Calculated properties

Q: What does GGA-PBE give for a sheet of MgSn2O3 (uniaxial ε = +1% along the shortest lattice translation)?
A: The electron effective mass is 0.89 mₑ.

Task: estimate the GGA-PBEsol result for PbSiGe2 in #156 (using the SnSiGe2 cell parameters).
Answer: mean nearest-neighbour distance 2.460 angstrom and ⟨d⟩ from the Pb site to its 4 NNs 2.599 angstrom

Q: What does r²SCAN give for a sheet of SnGeSe2 (uniaxial ε = +2% along the shortest lattice translation) (remark: doubtful: it relaxed to a cell whose proportions differ from the given one's by over 8%)?
A: The strain-induced change in total energy is 0.972 meV per atom and the uniaxial stress (tension positive) is 0.319 N/m.

Q: What does rev-vdW-DF2 give for Ge4S2SeTe in #6 ((001) in-plane biaxial strain of +1%)?
A: The electron effective mass is 0.24 mₑ.

Q: What does PW91 give for Li3Ag in Fm-3m?
A: The single-crystal elastic constant C44 is 20.37 GPa and the ν (Hill average) is 0.364.

Task: estimate the GGA-PBEsol result for Hf4TiC2N3 in #160 (under uniaxial strain of +1.5% in the [0001] direction).
Answer: D(E) averaged from about 0.2 eV below to about 0.2 eV above EF 0.257 states/eV per atom, strain-induced change in total energy 3.485 meV per atom and uniaxial stress (tension positive) 6.432 GPa

Experiment gives Fe4N (Pm-3m) an ordered moment of 2 μB (for Fe, face-centre site next to N, approximate).
Q: What does GGA-PBEsol give for tetrairon mononitride in #221?
A: The D(E) averaged from about 0.2 eV below to about 0.2 eV above EF is 1.207 states/eV per atom, the near-EF spin polarization is -35.66 % and the highest spin magnetic moment among all atomic sites is 2.945 μB.

Task: estimate the r²SCAN result for Nb3TiO8 in #65.
Answer: average volume per atom 11.5 Å³/atom

Task: estimate the LDA result for ZrMo3Te8 in Pm.
Answer: calculated electronic band gap 0.00 eV

Q: What does LDA give for Al2SbI in #187?
A: The formation enthalpy is 0.07 eV/atom.

Task: estimate the GGA-PBE result for In3Ga2AlP6 in P3m1.
Answer: average volume per atom 24.0 Å³/atom

Q: What does revTPSS give for Pb2HfSnO6 in #123 (at p = 5 GPa) (remark: doubtful)?
A: The mh* (harmonic average over directions) is 0.476 mₑ.

Q: What does GGA-PBEsol give for TaSiCSn in Pmm2 (at 7.5 GPa)?
A: The average volume per atom is 15.7 Å³/atom.

Q: What does MACE-MPA-0 (machine-learned potential) give for Sc3InN4 in R-3m?
A: The average volume per atom is 11.9 Å³/atom.

Task: estimate the PET-MAD-S 1.6 (machine-learned potential) result for SrZrSb2 in #166.
Answer: formation enthalpy -1.00 eV/atom

Task: estimate the HSEsol result for HfPtTe4 in #10.
Answer: calculated electronic band gap 0.00 eV

In experiments on Mg (hcp, P63/mmc), the density is 1.7 g/cm³ (298 K).
Task: estimate the GGA-PBE result for elemental magnesium in #229.
Answer: mass density 1.770 g/cm³ and lattice constant a 3.572 angstrom

Task: estimate the r²SCAN result for LiZn2Pt in #225.
Answer: mass density 10.02 g/cm³, mean nearest-neighbour distance 2.617 angstrom, lattice constant a 6.043 angstrom and ⟨d⟩ from the Zn site to its 8 NNs 2.617 angstrom

Q: What does LDA give for W2Se3Te in #156 (P3m1 ordered phase, 15% dissimilar pairs) (remark: doubtful: it includes the strain energy of another functional's geometry)?
A: The energy relative to the P3m1 ordering with 6% unlike pairs is -0.083 meV per atom.

Q: What does PET-OMat-S (machine-learned potential) give for Sr2TiNbO6 in #123 ((001) in-plane biaxial strain of -1%)?
A: The strain-induced change in total energy is 2.970 meV per atom and the mean in-plane stress σ∥ (positive = tensile) is -3.753 GPa.

Task: estimate the MACE-MPA-0 (machine-learned potential) result for Pb2AlBiO6 in #123.
Answer: formation enthalpy -1.52 eV/atom

Experimentally, PbO (P4/nmm) has a smallest direct gap of 2.84 eV (300 K, optical absorption).
Task: estimate the HSE06@PBE result for orthorhombic plumbous oxide (relaxation started from Pbcm).
Answer: calculated direct gap Eg,dir 3.224 eV

Task: estimate the SevenNet-l3i5 (machine-learned potential) result for Y2CoZn4Pb4 in #25.
Answer: average volume per atom 22.6 Å³/atom

Q: What does GGA-PBEsol give for Cs2SnGeBr3Cl3 in #47 ((001) in-plane biaxial strain of -1.5%)?
A: The average volume per atom is 32.2 Å³/atom.